Simulation summary

r²SCAN gives the Zr_Ta[0] defect in orthorhombic ordered Zr₀.₅Ti₀.₅TaSi₄ [Amm2, no. 38] (36-atom cell) a N(E) within ~0.4 eV of E_F of 0.370 states/eV per atom.

HSE06 gives the (100) surface of In3Sn [I4/mmm] (9.4 Å film) (remark: doubtful) a N(E) within ~0.2 eV of E_F of 0.502 states/eV per atom.

BLYP gives Sb substituting for Ti in Cs2Ag2TiS4 [P42/mcm] (1 in 4) a theoretical maximum gap around the Fermi energy of 0.973 eV and a theoretical highest occupied to lowest unoccupied eigenvalue gap of 0.068 eV. Experiment gives undoped Cs2Ag2TiS4 (P42/mcm) an optical gap of 2.44 eV (at an unstated temperature, from optical measurements).

optPBE-vdW gives the tetragonal Ge₄MnSe₅ (1 1 0) surface [I4, no. 79] (12.3 Å film) an electron affinity of 3.94 eV.

OFR2 gives Fe substituting for Pt (site 3 of 3) in TiVPt3Si5 [P3m1] (1 in 9) a N(E) within ~0.4 eV of E_F of 0.501 states/eV per atom.

BLYP predicts that the Ga_Sn defect in cubic antiperovskite Ba₃NSn (1 in 8) has a N(E) within ~0.4 eV of E_F of 1.160 states/eV per atom.

r²SCAN predicts that SnGe3Si6 [I-4m2] has a unit-cell edge length a of 3.964 Å and a c of 28.19 Å.

TPSS gives monoclinic ordered Sn₀.₁₂₅Ge₀.₆₂₅Si₀.₂₅ [Pm, no. 6] a theoretical highest occupied to lowest unoccupied eigenvalue gap of 0.000 eV.

HSE06 gives the cubic AlMgNiRu (1 1 0) surface [F-43m, no. 216] (12.6 Å film) a theoretical energy gap of 0.00 eV.

r2SCAN-L gives MgTm [Pm-3m] a N(E) within ~0.2 eV of E_F of 4.142 states/eV per atom, a Fermi velocity averaged over the Fermi surface of 0.992 10⁵ m/s, a spin polarisation of the electronic states near the Fermi level of -78.57 % and a largest atomic spin magnetic moment of 1.407 μB.

r2SCAN+D3(BJ) gives orthorhombic SSeSi [Cmmm, no. 65] a unit-cell edge length a of 8.548 Å, a b lattice parameter of 9.911 Å and a c of 3.505 Å.

PET-MAD-S 1.6+D3(BJ) (machine-learned potential) gives rhombohedral ordered Cd₀.₆Zn₀.₄S₀.₄Te₀.₆ [R3m, no. 160] a cell volume per atom of 27.9 Å^3/atom.

HISS gives CaMg2LaAg4 [R-3m] a N(E) within ~0.4 eV of E_F of 0.461 states/eV per atom.

MACE-MPA-0 (machine-learned potential) gives Ti3IrRh2 [P4/mmm] a cell volume per atom of 14.9 Å^3/atom.

WC gives monoclinic ordered Cd₀.₇₅Hg₀.₂₅S [Pm, no. 6] (remark: doubtful: it includes the strain energy of another functional's geometry) a mixing energy relative to CdS and HgS in the R3m structure of 1.215 meV atom⁻¹.

LDA gives orthorhombic F₄H₂HfK₂ [Amm2, no. 38] a cell volume per atom of 12.1 Å^3/atom.

MS1 gives orthorhombic ordered Ta₀.₇₅Nb₀.₂₅S₂ [Immm, no. 71] a N(E) within ~0.4 eV of E_F of 0.487 states/eV per atom.

r2SCAN+rVV10 predicts that the trigonal BiIn₂NiPd (11-20) surface [P3m1, no. 156] (8.9 Å film) has a theoretical energy gap of 0.00 eV.

WC gives the Vac_P[0] defect (site 6 of 6) in monoclinic Al₂GaIn₃P₆ [Cm, no. 8] (36-atom cell) (remark: doubtful) a total spin moment m_s of the cell of 0.001 μB and a largest atomic spin magnetic moment of 0.000 μB.

HSE12s gives the monoclinic ClFeO₂Sr (1 1 0) surface [C2/m, no. 12] (10.8 Å film) (remark: not the ground state) a largest atomic spin magnetic moment of 4.144 μB.

HISS gives the (101) surface of Co3PdNi2 [P4/mmm] (7.3 Å film) (remark: doubtful: it includes the strain energy of another functional's geometry) a γ_surf of 1.33 J/m².

vdW-DF-C09 gives the tetragonal Hf₅MoRu₄ (1 0 1) surface [P4/mmm, no. 123] (9.5 Å film) a WF of 3.35 eV.

PET-MAD-S 1.6 (machine-learned potential) gives tetragonal CdGeS₄Tl₂ [I-42m, no. 121] (remark: without LO-TO splitting) an ω_max(Γ) of 370 cm⁻¹.

r2SCAN+D3(BJ)-ATM predicts that the Sb_Hg defect in tetragonal Ag₂HgS₄Si [I-42m, no. 121] (1 in 4) (remark: doubtful: the moment doesn't fit the electron count, so bands are partly filled on this k-mesh) has a total spin moment m_s of the cell of 0.524 μB and a largest atomic spin magnetic moment of 0.192 μB.

PET-OMat-S (machine-learned potential) predicts that trigonal Rh₂Sc₃ [P-3m1, no. 164] has a bulk modulus B of 102 GPa.

rev-vdW-DF2 gives the Vac_Ir[0] defect in orthorhombic AlIrLa [Pnma, no. 62] (24-atom cell, from the pure elements) (remark: doubtful: it includes the strain energy of another functional's geometry) a formation energy E_f of 2.00 eV.

PBEsol gives tetragonal Co₄Fe₄Ni₅ [I4/m, no. 87] a unit-cell edge length a of 8.910 Å, a c of 3.495 Å, a mass per unit volume of 9.008 g cm⁻³, an average nearest-neighbour interatomic distance of 2.442 Å and a shortest interatomic distance of 2.433 Å.

rVV10 gives a sheet of HgPF6Br [P1] (2 layers) (remark: doubtful: the gap is so narrow that the bands may be crossed or inverted) a theoretical minimum direct energy gap of 0.167 eV.

PBEsol predicts that the (11-20) surface of KLiS [P63/mmc] (10.4 Å film) has a theoretical energy gap of 2.40 eV.

r²SCAN gives the orthorhombic Ag₂ClF₂ (0 0 1) surface [Fddd, no. 70] (4.7 Å film) an average nearest-neighbour interatomic distance of 2.194 Å, a distance between the top and bottom atomic planes of the slab of 3.687 Å and a shortest interatomic distance of 2.097 Å.

HSE06 predicts that the Vac_Mg[0] defect (site 2 of 2) in monoclinic Mg₃O₇Zn₄ [C2, no. 5] (28-atom cell) has a theoretical maximum gap around the Fermi energy of 2.245 eV, a theoretical highest occupied to lowest unoccupied eigenvalue gap of 0.360 eV, a total spin moment m_s of the cell of 2 μB and a largest atomic spin magnetic moment of 0.630 μB.

HSE06 predicts that the tetragonal Li₂RaSe₄Sn (1 0 0) surface [I-42m, no. 121] (3.6 Å film) has an electron affinity of 3.53 eV.